Calculated properties

Calculations on Ca2NaOP (P4/mmm, #123) with LDA yield a bulk modulus B0 of 72 GPa.
Calculations on half-Heusler GePtTi (F-43m, #216) (biaxial ε∥ = +1.6%, (001) plane) with AM05 yield a volume per atom of 18 Å³ per atom.
With r²SCAN, we obtain for the Rh-Pt-Al compound Rh3PtAl4 (Pmmm, #47) (pressurized to 1.5 GPa) a volume per atom of 13 Å³ per atom.
With HSE06, we obtain for the Mn-Cu compound MnCu (P4/mmm, #123) a volume per atom of 14 Å³ per atom.
With r²SCAN, we obtain for 2H delafossite CuO2Y (-1.6% [0001] uniaxial strain) an energy difference ΔE with respect to the unstrained lattice of 2.702 meV/atom and a σ_uniaxial (tensile > 0) of -3.497 GPa.
With HSE06, we obtain for Ti2TaSi2 (titanium tantalum silicide) (P4/mbm, #127) an enthalpy of formation of -0.8 eV/atom.
Calculations on the V-Ga compound VGa (Cmcm, #63) with HSE06 yield a lowest zone-center optical phonon frequency (negative if imaginary) of -90.62 1/cm.
Calculations on beta-CoGa with SevenNet-l3i5 (machine-learned potential) yield a volume per atom of 12 Å³ per atom. In experiments on CoGa (Pm-3m), the volume is 11.92 Å³/atom (diffraction).